Computed values

Q: What does DFT (PBEsol) give for CaPN [P2₁/m] (remark: without LO-TO splitting)?
A: The highest phonon wavenumber at q = 0 (without LO–TO splitting) is 949 cm⁻¹.

Q: What does vdW-DF2 give for HfSn2Se6 [C2/m] (remark: without LO-TO splitting)?
A: The highest phonon wavenumber at q = 0 (without LO–TO splitting) is 201 cm⁻¹.

Task: estimate the DFT (PBEsol) result for ZrSiP₂ [Pm] (remark: without LO-TO splitting).
Answer: highest phonon wavenumber at q = 0 (without LO–TO splitting) 498 cm⁻¹

Q: What does MACE-MPA-0 (machine-learned potential) give for C3GeSi10 [R3m] (remark: without LO-TO splitting)?
A: The highest phonon wavenumber at q = 0 (without LO–TO splitting) is 831 cm⁻¹.

Task: estimate the rev-vdW-DF2 result for BeC₂ [P4₂/mnm] (remark: without LO-TO splitting).
Answer: highest phonon wavenumber at q = 0 (without LO–TO splitting) 1925 cm⁻¹

Task: estimate the SevenNet-0 (machine-learned potential) result for TiPtAu2 [Cmcm] (remark: doubtful: it relaxed to a cell whose proportions differ from the given one's by over 8%; without LO-TO splitting).
Answer: highest phonon wavenumber at q = 0 (without LO–TO splitting) 159 cm⁻¹

Task: estimate the DFT (PBEsol) result for ZnCsI₃ [Cmc2₁] (under 3 GPa) (remark: without LO-TO splitting).
Answer: highest phonon wavenumber at q = 0 (without LO–TO splitting) 210 cm⁻¹

Task: estimate the DFT (PBEsol) result for InPt₄Cd₃ [I4/mmm] (remark: without LO-TO splitting).
Answer: highest phonon wavenumber at q = 0 (without LO–TO splitting) 183 cm⁻¹

Task: estimate the hybrid DFT (HSE06) result for In₂Pd₂Sc [P3̄m1] (remark: without LO-TO splitting).
Answer: highest phonon wavenumber at q = 0 (without LO–TO splitting) 215 cm⁻¹

Q: What does SevenNet-l3i5+D3(BJ) (machine-learned potential) give for SOBr₂ [P2₁/m] (remark: without LO-TO splitting)?
A: The highest phonon wavenumber at q = 0 (without LO–TO splitting) is 1190 cm⁻¹.

Task: estimate the hybrid DFT (HSE06) result for ZnPt₂ScLa [I4̄m2] (remark: without LO-TO splitting).
Answer: highest phonon wavenumber at q = 0 (without LO–TO splitting) 237 cm⁻¹

Task: estimate the hybrid DFT (HSE06) result for Pd₂W [Immm] (remark: without LO-TO splitting).
Answer: highest phonon wavenumber at q = 0 (without LO–TO splitting) 228 cm⁻¹

Q: What does DFT (PBEsol) give for NaO₂Cl [C2/c] (remark: without LO-TO splitting)?
A: The highest phonon wavenumber at q = 0 (without LO–TO splitting) is 836 cm⁻¹.

Q: What does GFN1-xTB (tight binding) give for rhombohedral MoS₂ (uniaxial [112̄0] strain of +1.5%) (remark: doubtful: it relaxed to a cell whose proportions differ from the given one's by over 8%; without LO-TO splitting)?
A: The highest phonon wavenumber at q = 0 (without LO–TO splitting) is 400 cm⁻¹.
When unstrained MoS2 (P63/mmc) is measured, the highest zone-centre phonon is 470 cm⁻¹ (300 K, infrared reflectivity).

Task: estimate the DFT (LDA) result for YSc₂N₃ [Immm] (remark: without LO-TO splitting).
Answer: highest phonon wavenumber at q = 0 (without LO–TO splitting) 562 cm⁻¹

Q: What does CHGNet 0.3.0 (machine-learned potential) give for Pd₅CuTi₂ [I4/mmm] ((001)-plane biaxial strain: -2.4%) (remark: without LO-TO splitting)?
A: The highest phonon wavenumber at q = 0 (without LO–TO splitting) is 202 cm⁻¹.

Task: estimate the DFT (PBEsol) result for Ag₂RbCsTe₂ [P3̄m1] (in the CsKAg₂Te₂ lattice) (remark: without LO-TO splitting).
Answer: highest phonon wavenumber at q = 0 (without LO–TO splitting) 145 cm⁻¹

Task: estimate the PET-OMAD-S (machine-learned potential) result for InAgLaSr [F4̄3m] (remark: without LO-TO splitting).
Answer: highest phonon wavenumber at q = 0 (without LO–TO splitting) 121 cm⁻¹

Task: estimate the DFT (PBEsol) result for CdZnCuMgSe₄ [I4̄] (under 2 GPa) (remark: without LO-TO splitting).
Answer: highest phonon wavenumber at q = 0 (without LO–TO splitting) 292 cm⁻¹

Task: estimate the DFT (PBEsol) result for Sn₂Ni₂ScLa [P3̄m1] (under 1 GPa) (remark: without LO-TO splitting).
Answer: highest phonon wavenumber at q = 0 (without LO–TO splitting) 233 cm⁻¹

Task: estimate the SevenNet-0 (machine-learned potential) result for Al₂Ga₅As₄Sb₃ [R3m] ((101̄0)-plane biaxial strain: -1.5%) (remark: without LO-TO splitting).
Answer: highest phonon wavenumber at q = 0 (without LO–TO splitting) 333 cm⁻¹

Q: What does DFT (PBEsol) give for PoGa2Se4 [I4/m] (remark: without LO-TO splitting)?
A: The highest phonon wavenumber at q = 0 (without LO–TO splitting) is 280 cm⁻¹.

Task: estimate the DFT (r2SCAN) result for LaNbSe4 [P2/c] (remark: without LO-TO splitting).
Answer: highest phonon wavenumber at q = 0 (without LO–TO splitting) 277 cm⁻¹

Task: estimate the DFT (r2SCAN) result for Ti₂S [P6₃/mmc] (remark: without LO-TO splitting).
Answer: highest phonon wavenumber at q = 0 (without LO–TO splitting) 359 cm⁻¹